According to PBE+U, Ca3MnNiO6 (R-3c) has a volume of 11.8 Å³ per atom.
According to EAM (force field), Cu3Al (Pmmn) (remark: doubtful: it relaxed to a cell whose proportions differ from the given one's by over 8%) has a volume of 13.2 Å³ per atom.
At the RPBE level, Hf2Sn3O10 (R-3m) shows a volume of 11.7 Å³ per atom.
At the DFT-PBE level, PPbSr (P6̄m2, no. 187) (6 GPa) shows a volume of 26.2 Å³ per atom.
According to DFT (LDA), ClHg₂I (I4mm, no. 107) (+2% strain applied along the [110] axis) has a volume of 29.6 Å³ per atom.
According to PBE+U, BaFe₂O₆Ti (R3̄c, no. 167) has a volume of 14.8 Å³ per atom.
According to PW91, FeNiPdPt (Pmmm, no. 47) has a volume of 13.7 Å³ per atom.
According to DFT-PBEsol, BGaOSi (P3m1, no. 156) (10 GPa) has a volume of 12.1 Å³ per atom.
At the DFT-PBEsol level, GeSi₇ (R3m, no. 160) shows a volume of 20.3 Å³ per atom.
At the DFT-PBEsol level, WSn3O8 (Pmmm) (-0.5% biaxial strain in the (100) plane) shows a volume of 12.2 Å³ per atom.
According to revPBE+D3(BJ), F₂Mg (Imma, no. 74) (starting from the Imma phase) has a volume of 19.6 Å³ per atom. In experiments on F2Mg (P42/mnm), the volume is 10.87 Å³/atom (diffraction).
According to PBE+D3(BJ), Ga₄S₂SeTe (P3m1, no. 156) ((0001)-plane biaxial strain: -1.2%) has a volume of 23.9 Å³ per atom.
At the DFT (LDA) level, In2AlGaSb3As (Amm2) shows a volume of 29.2 Å³ per atom.
At the DFT-PBEsol level, GeO₈Pb₂Si (P3m1, no. 156) shows a volume of 24.6 Å³ per atom.
According to DFT-PBEsol, N₂TaTi (P4/mmm, no. 123) ((001)-plane biaxial strain: +2%) has a volume of 10.3 Å³ per atom.
At the rev-vdW-DF2 level, FeBrI (R3m) shows a volume of 27.2 Å³ per atom.
According to vdW-DF2, γ-InSe (1.5 GPa) has a volume of 32.2 Å³ per atom.
At the PET-OMat-S (machine-learned potential) level, AgIn5Te8 (C2) (at 1 GPa) shows a volume of 35.4 Å³ per atom.
At the DFT-PBE level, La₂O₆ScTi (P4/mmm, no. 123) (6 GPa) shows a volume of 12.5 Å³ per atom.
At the DFT (LDA) level, Fe₆GaZn (P2/m, no. 10) shows a volume of 11.3 Å³ per atom.
At the DFT-PBEsol level, cubic perovskite F₃KMn (Pm3̄m, no. 221) ((001)-plane biaxial strain: -1%) shows a volume of 14.4 Å³ per atom. As measured, unstrained F3KMn (Pm-3m) has a volume of 14.68 Å³/atom (240 K, diffraction).
At the DFT-PBEsol level, Ba₂Hf₃O₉Sr (Pmm2, no. 25) shows a volume of 14.2 Å³ per atom.
At the RPBE level, Ruddlesden-Popper Mo₂O₇Sr₃ (I4/mmm, no. 139) ((001)-plane biaxial strain: +1%) shows a volume of 14.3 Å³ per atom.
According to r2SCAN+D3(BJ), Mo₃S₅Se₃Ta (P3m1, no. 156) ((0001)-plane biaxial strain: +3%) has a volume of 20.2 Å³ per atom.
According to DFT-PBEsol, InGaAs2 (P3m1) has a volume of 25.4 Å³ per atom.
According to PET-OMat-S (machine-learned potential), CaMg4Y (P-6m2) (+0.8% biaxial strain in the (0001) plane) has a volume of 27.2 Å³ per atom.
At the DFT-PBE level, La₂O₃ (P6/mmm, no. 191) ((0001)-plane biaxial strain: +1%) shows a volume of 23.7 Å³ per atom. In the lab, unstrained La2O3 (Ia-3) shows a volume of 18.62 Å³/atom (diffraction).
At the GFN1-xTB (tight binding) level, SnSi4C5 (I-4) (at 3 GPa) shows a volume of 11.4 Å³ per atom.
At the rigid-ion Morse (force field) level, Fe₄MgNiO₈ (R3m, no. 160) ((0001)-plane biaxial strain: -1.6%) (remark: not the ground state) shows a volume of 9.9 Å³ per atom.
According to PET-OMAD-S (machine-learned potential), chalcopyrite CdP₂Sn (I4̄2d, no. 122) has a volume of 25.0 Å³ per atom.
According to rev-vdW-DF2, Ge2SbGaTe5 (P3m1) (-1.5% biaxial strain in the (0001) plane) has a volume of 28.0 Å³ per atom.
According to DFT-r2SCAN, GeO₈Si₃ (P312, no. 149) has a volume of 16.2 Å³ per atom.